Simulation summary

Experimentally, La2O3 (Ia-3) has a volume of 18.62 Å³/atom (diffraction). With PET-MAD-S 1.6 (machine-learned potential), we obtain for La2O3 in R-3c an average volume per atom of 17.5 Å³/atom.

With r2SCAN+D4, we obtain for tetragonal ordered Zn0.5Cd0.5S in No. 115 an average volume per atom of 22.1 Å³/atom.

Calculations on orthorhombic barium copper silver germanide (Ba2CuAgGe6) in No. 38 with OFR2 yield an average volume per atom of 21.5 Å³/atom.

With HSE06, we obtain for tetragonal lanthanum nickel phosphide (La2NiP2) in No. 139 (+1.5% (100) biaxial strain) an average volume per atom of 25.4 Å³/atom.

With PBEsol, we obtain for tetragonal intermetallic LaCu2Au in No. 123 an average volume per atom of 19.4 Å³/atom.

With B3LYP, we obtain for tetragonal NaSbTe2 in No. 99 an average volume per atom of 35.1 Å³/atom.

With MACE-MPA-0 (machine-learned potential), we obtain for cubic intermetallic V3In in No. 223 (under an applied pressure of 6 GPa) an average volume per atom of 14.7 Å³/atom.

Measurements on unstrained Cr3Si (Pm-3n) find a volume of 11.81 Å³/atom (diffraction). Calculations on Cr3Si in Pm-3n (-3.6% biaxial strain in the (110) plane) with LDA yield an average volume per atom of 10.4 Å³/atom.